First-principles data

Calculations on rhombohedral VZn3Zr2 [R-3m] with PBE yield a density of 6.989 g/cm³, a mean distance to the nearest neighbour of 2.750 Å, a lattice constant a of 5.187 Å, a lattice constant c of 13.14 Å, a mean distance from V to its 6 nearest neighbours of 2.653 Å and a mean distance from Zn to its 6 nearest neighbours of 2.613 Å. Calculations on a (0 0 1)-oriented surface of α-HgNa (d_slab = 10.7 Å) with r2SCAN yield a work function of 2.9 eV. With SevenNet-l3i5 (machine-learned potential), we obtain for a (0 0 1)-oriented surface of alpha-manganous sulfide (d_slab = 5.1 Å) (remark: not the ground state) a surface energy of 0.2 J/m2. With PET-OMAD-S (machine-learned potential), we obtain for trigonal HfN3Ti2 [P-3m1] an energy of formation of -1.9 eV/atom. With PBE, we obtain for tetragonal NiPtSi2 [P4mm] (remark: doubtful: it includes the strain energy of another functional's geometry) an energy of formation of -0.5 eV/atom. With HSE06@PBE, we obtain for the (0001) surface of ilmenite-type MgSnO3 [R-3] (14.1 Å film) a computed band gap of 4.6 eV. In the lab, MgSnO3 (phase not stated) shows an optical gap of 3.38 eV (film, direct allowed, spray-deposited from 1:1 Mg:Sn solution, annealed at 500 C, Tauc plot). With LDA, we obtain for a freestanding sheet of orthorhombic stannous selenide [Pnma] (3-layer) (remark: doubtful: the k-points may have missed a band edge, or a crossing of bands) an electron affinity of 3.9 eV. Experiment gives SnSe (orthorhombic (GeS-type, Pnma)) an electron affinity of 4.03 eV ((100) face, photoemission plus optical absorption). Calculations on monoclinic CdHg2S8Zn5 [Pm] with PET-OMat-S (machine-learned potential) yield an energy of formation of -0.6 eV/atom.